DFT results

When the (100) surface of Cr2F5 (C2/c) is calculated with r²SCAN+rVV10 (remark: may be polar), the surface energy is 0.71 J/m2. We ran an independent-particle absorption spectrum (r²SCAN, shifted to HSE06's gap) on Bi4MgTe7 (P-3m1) and found that its calculated height of the onset of absorption above the band gap is 0.18 eV. When Li6Hg3In (P2_1/m) is calculated with r2SCAN, the net magnetic moment is 0.00 μB/atom. We ran r2SCAN on Pd3Sn4 (C2/m) and found that its formation energy is -0.42 eV/atom. We ran r²SCAN+rVV10 on RbLi2BO3 (Pnma) and found that its net magnetic moment is 0.00 μB/atom. We ran Boltzmann equation in r²SCAN on zinc aluminate spinel and found that its share of the lattice thermal conductivity that is tunnelling between modes at 300 K by the Boltzmann equation in r2SCAN is 3.32 %, its ratio of the best direction's lattice thermal conductivity to the worst's at 300 K by the Boltzmann equation in r2SCAN is 1.00, its lattice thermal conductivity in its worst direction at 300 K by the Boltzmann equation in r2SCAN is 29.18 W/(m K), its mean width of the phonons, as a share of their frequency, in r2SCAN at 300 K is 0.8 % and its mean lattice thermal conductivity in r2SCAN at 300 K is 29.18 W/(m K). Experiment gives ZnAl2O4 (Fd-3m) a thermal conductivity of 27.3 W/(m K) (ceramic, 97.0% dense, xenon flash). We ran r2SCAN on the (021) surface of CeV2O5 (Cmcm) and found that its surface energy is 1.03 J/m2. We ran HSE06+D3 on CuPt-ordered Ga2AsP and found that its calculated least direct gap is 2.02 eV, its density is 4.89 g/cm³ and its energy above competing phases is 12 meV/atom. As measured, GaP0.5As0.5 (alloy, F-43m) has a smallest direct gap of 2.04 eV (polycrystal, 1e+17 carriers per cm³, 300 K, electroreflectance). When strontium aluminum niobate (Fm-3m) is calculated with r2SCAN, the density is 5.50 g/cm³, the energy above competing phases is -47 meV/atom and the cohesive energy is 6.36 eV/atom. When chalcopyrite silver gallium diselenide (I-42d) is calculated with HSEsol, the formation energy is -0.56 eV/atom. Measurements on AgGaSe2 (I-42d) find a formation enthalpy of -239.4 kJ/mol (298 K, EMF). When La2O2(O2) (C2/m) (temperature: 300, grain: 20) is calculated with Boltzmann equation in r²SCAN, the mean lattice thermal conductivity at 300 K by the Boltzmann equation in r2SCAN is 8.57 W/(m K), the lattice thermal conductivity in its worst direction at 300 K by the Boltzmann equation in r2SCAN is 6.59 W/(m K), the ratio of the best direction's lattice thermal conductivity to the worst's at 300 K by the Boltzmann equation in r2SCAN is 1.48, the mean width of the phonons, as a share of their frequency, at 300 K by the Boltzmann equation in r2SCAN is 2.00 %, the share of the lattice thermal conductivity that is tunnelling between modes at 300 K by the Boltzmann equation in r2SCAN is 2.00 % and the mean lattice thermal conductivity in r2SCAN at 300 K in grains of 20 nm is 3.62 W/(m K). When MgCu2Ga3 (P4/mmm) is calculated with r2SCAN, the density is 6.18 g/cm³, the energy above competing phases is 152 meV/atom, the cohesive energy is 3.02 eV/atom and the states at Fermi level is 0.30 per eV per atom. When Hf2ZrPb (Cmcm) is calculated with r2SCAN, the formation energy is -0.21 eV/atom. When MgFeCr4O8 (F-43m) is calculated with r²SCAN+U, with HSE06's ε∞, the largest coupling of a longitudinal thickness vibration is 0.1 %, the largest longitudinal piezoelectric voltage coefficient is 10.6 mV m/N, the largest harvesting figure e31,f²/ε is 0.9 GPa and the largest coupling of a shear thickness vibration is 0.7 %. We ran r²SCAN, with independent particles on Y5Sc4GaGe3 (Cm) (gap: HSE06, wavelength: 193, period: 100, width: 30, height: 150) and found that its film's refractive index n at 193 nm is 1.58 and its film's extinction coefficient k at 193 nm is 2.17. When Zr2Fe7 (C2/m) is calculated with r2SCAN, the volume is 14.0 Å³/atom. We ran r²SCAN+rVV10 on the (100) surface of RbLaSi(CN2)4 (I-4) and found that its surface energy is 0.77 J/m2. We ran rev-vdW-DF2 on Nd2SBr2 (R-3m) and found that its density is 5.59 g/cm³, its energy above competing phases is -41 meV/atom and its states at Fermi level is 0.33 per eV per atom. When the CaPtAl (1 1 2) surface (Pnma) is calculated with r2SCAN, the work function is 3.41 eV. When orthorhombic silicon diphosphide (Pbam) is calculated with HSE06, the calculated least direct gap is 1.87 eV. Measurements on it find an optical gap of 1.89 eV (300 K, optical absorption). When DyICl2 (C2/m) is calculated with rev-vdW-DF2, the density is 4.38 g/cm³ and the energy above competing phases is 27 meV/atom. When FeTiTe (F-43m) is calculated with r²SCAN+rVV10, the net magnetic moment is 0.00 μB/atom. We ran r2SCAN on NdAsO4 (I41/a) and found that its electronic permittivity is 3.70, its lowest optical vibration at Γ is 120 cm⁻¹, its highest vibration at Γ, with the longitudinal shift is 890 cm⁻¹ and its mean frequency of the polar vibrations is 189 cm⁻¹. When MnVO4 (Pnma) (temperature: 300) is calculated with r²SCAN+U (remark: without scattering by spins), the lattice thermal conductivity in its best direction at 300 K by the Boltzmann equation in r2SCAN+U is 5.08 W/(m K), the mean lattice thermal conductivity with one isotope of each element at 300 K by the Boltzmann equation in r2SCAN+U is 4.87 W/(m K), the lattice thermal conductivity along a at 300 K by the Boltzmann equation in r2SCAN+U is 5.05 W/(m K), the lattice thermal conductivity along b at 300 K by the Boltzmann equation in r2SCAN+U is 4.44 W/(m K) and the lattice thermal conductivity along c at 300 K by the Boltzmann equation in r2SCAN+U is 5.08 W/(m K).